Calculated properties

r2SCAN+rVV10 run on CsCoO2 in #122 finished: theoretical minimum direct energy gap = 0.33 eV
HSE06 run on AsF5 in #194 finished: theoretical minimum direct energy gap = 7.63 eV
r²SCAN run on KLiF2 in I-42d finished: theoretical minimum direct energy gap = 7.44 eV
HSE06 run on Sr2NbO3N in Cmcm finished: theoretical minimum direct energy gap = 1.51 eV
HSE06 run on ScSeBr in #156 finished: theoretical minimum direct energy gap = 3.62 eV
HSE06+D3 run on RaInAlTe4 in #82 finished: theoretical minimum direct energy gap = 2.16 eV, crystal density = 5.78 g/cc, E_hull (compound itself excluded from the hull) = 63 meV per atom
HSE06+D3 run on ZnSc2Se4 spinel finished: theoretical minimum direct energy gap = 0.93 eV, crystal density = 4.89 g/cc, E_hull (compound itself excluded from the hull) = 12 meV per atom; vs lab value: band gap 1.35 eV (powder, diffuse reflectance)
HSEsol run on HfBr2Cl in #38 finished: theoretical minimum direct energy gap = 1.01 eV, crystal density = 4.85 g/cc, E_hull (compound itself excluded from the hull) = 12 meV per atom
PBE0 run on Rb2LiTlF6 in #225 finished: theoretical minimum direct energy gap = 6.33 eV, crystal density = 5.24 g/cc
HSE06 run on CsMnScSe3 in #63 finished: theoretical minimum direct energy gap = 2.56 eV
HSE06 run on SrCaSi2N4 in P21 finished: theoretical minimum direct energy gap = 4.79 eV
r2SCANh run on MgZn3S4 in P-43m finished: theoretical minimum direct energy gap = 3.60 eV, crystal density = 3.56 g/cc, E_hull (compound itself excluded from the hull) = 19 meV per atom; vs lab value: Zn0.75Mg0.25S (alloy, P63mc): band gap 3.95 eV (film, 300 K, optical transmission)
r2SCAN+U run on Cs2MnF5 in #123 finished: theoretical minimum direct energy gap = 2.40 eV
HSE06 run on NiBr2 in #166 finished: theoretical minimum direct energy gap = 3.51 eV; vs lab value: band gap 3.5 eV (single crystal, 100 K, photoconductivity)
HSE06 run on La2Al3I12Br3 in #146 finished: theoretical minimum direct energy gap = 3.90 eV
PBE run on TiMnH7 in #160 finished: theoretical minimum direct energy gap = 1.34 eV
HSE06 run on Li2SiTeO6 in #146 finished: theoretical minimum direct energy gap = 5.81 eV
r2SCAN+rVV10 run on VF2 in #149 finished: theoretical minimum direct energy gap = 2.31 eV
HSE06 run on K2COS2·2H2O in #1 finished: theoretical minimum direct energy gap = 3.97 eV
HSE06 run on LiF in P63/mmc finished: theoretical minimum direct energy gap = 9.90 eV, crystal density = 2.28 g/cc; vs lab value: LiF (NaCl structure, Fm-3m): band gap 13.6 eV; LiF (NaCl type, Fm-3m): density 2.64 g/cm³
HSE06 run on monoclinic CuF2 finished: theoretical minimum direct energy gap = 4.88 eV
PBE run on Li2ZnCl4 in #227 finished: theoretical minimum direct energy gap = 4.13 eV
HSE06 run on zircon-type ScAsO4 in #141 finished: theoretical minimum direct energy gap = 6.09 eV, crystal density = 4.42 g/cc, E_hull (compound itself excluded from the hull) = -114 meV per atom
LAK run on BaCaSi in Pnma finished: theoretical minimum direct energy gap = 0.60 eV